Q: What does HSE06 hybrid DFT give for BeCd₄S₅ in I4̄ (+2.25% biaxial strain in the (001) plane)?
A: The volume is 23.1 Å³/atom.

Q: What does GGA-PBEsol give for chalcopyrite CdSnAs2 in I-42d (-1% uniaxial strain along [100])?
A: The volume is 28.0 Å³/atom.

Task: estimate the r2SCAN meta-GGA result for Ba₃Mn₂O₅ in Immm.
Answer: volume 16.5 Å³/atom

Task: estimate the r2SCAN meta-GGA result for Sr2AsI in R-3m.
Answer: volume 36.2 Å³/atom

Q: What does GGA-PBEsol give for AgLi₂IrH₆ in P3̄m1?
A: The volume is 10.3 Å³/atom.

Task: estimate the r2SCAN+rVV10 result for Sb₄S₃Te₃ in Cm.
Answer: volume 29.0 Å³/atom

Task: estimate the GGA-PBEsol result for Nb in Im3̄m.
Answer: volume 17.5 Å³/atom
Experimentally, it has a volume of 18.07 Å³/atom (diffraction).

Task: estimate the r2SCAN meta-GGA result for La₄PdO₇ in C2/m.
Answer: volume 15.4 Å³/atom
Experiment gives it a volume of 15.51 Å³/atom (diffraction).

Q: What does PET-MAD-S 1.6+D3(BJ) (machine-learned potential) give for Sc₃GaAl₂N₆ in Cm (+0.8% uniaxial strain along [001])?
A: The volume is 12.0 Å³/atom.

Q: What does SG4 give for MgPb3Sn2S6 in P3m1 (-0.5% biaxial strain in the (0001) plane)?
A: The volume is 23.4 Å³/atom.

Task: estimate the HSE06 hybrid DFT result for Ti₆In₂N in P3̄m1 (at 1.5 GPa).
Answer: volume 15.9 Å³/atom

Q: What does GGA-PBEsol give for Sr2AgHgBi2 in P3m1?
A: The volume is 30.4 Å³/atom.

Task: estimate the r2SCAN meta-GGA result for P2-NaCoO₂ in P6₃/mmc.
Answer: volume 9.3 Å³/atom

Task: estimate the MACE-MPA-0 (machine-learned potential) result for MnCoNi₂ in Pmmm (-0.75% biaxial strain in the (001) plane).
Answer: volume 11.3 Å³/atom

Task: estimate the GGA-PBEsol result for Mg₃WO₆ in R3.
Answer: volume 10.5 Å³/atom

Q: What does SevenNet-l3i5 (machine-learned potential) give for Y₂Ag₅Si₂ in P4/mmm?
A: The volume is 19.7 Å³/atom.

Q: What does r2SCAN meta-GGA give for BaNiPdP₄ in I4̄m2 (-1% uniaxial strain along [100])?
A: The volume is 18.7 Å³/atom.

Q: What does GGA-PBEsol give for AlNb₄Mo₅ in P4/mmm?
A: The volume is 16.0 Å³/atom.

Q: What does GGA-PBEsol give for Y3Ge7 in Cmmm (+2.4% biaxial strain in the (001) plane)?
A: The volume is 20.4 Å³/atom.

Q: What does GGA-PBEsol give for In₂GaAlAs₄ in P3m1?
A: The volume is 25.5 Å³/atom.

Q: What does PET-OMat-S (machine-learned potential) give for Hf2Si in I4/mcm (+3% uniaxial strain along [100])?
A: The volume is 19.0 Å³/atom.

Task: estimate the PET-OMAD-S (machine-learned potential) result for Sc₆TeSe in Amm2 (+1% biaxial strain in the (001) plane).
Answer: volume 21.9 Å³/atom

Q: What does r2SCAN meta-GGA give for Ba2TlO3F in P4/nmm?
A: The volume is 18.4 Å³/atom.

Q: What does HSE12 give for WRh₂Co in Ama2 (remark: doubtful)?
A: The volume is 13.5 Å³/atom.

Q: What does HSE06 hybrid DFT give for LiC₂Se₂ in C2/m?
A: The volume is 21.7 Å³/atom.

Task: estimate the PET-OMat-S (machine-learned potential) result for δ′-NbN.
Answer: volume 10.9 Å³/atom
As measured, it has a volume of 10.55 Å³/atom (diffraction).

Q: What does r2SCAN meta-GGA give for Ti7Ru in I4/mmm?
A: The volume is 16.4 Å³/atom.

Q: What does GGA-PBEsol give for B2 NiMn (+1% uniaxial strain along [001])?
A: The volume is 11.8 Å³/atom.
When unstrained NiMn (Pm-3m) is measured, the volume is 13.23 Å³/atom (diffraction).

Task: estimate the HSE06 hybrid DFT result for K2TaSBr5 in I4mm.
Answer: volume 32.5 Å³/atom

Task: estimate the r2SCAN meta-GGA result for Pb₇S₃SeTe₃ in R3m (-1.5% biaxial strain in the (10-10) plane).
Answer: volume 29.9 Å³/atom

Q: What does GGA-PBEsol give for CrFe₅Al₂ in I4/mmm?
A: The volume is 11.0 Å³/atom.

Task: estimate the GGA-PBEsol result for W5Te8 in C2/m.
Answer: volume 23.2 Å³/atom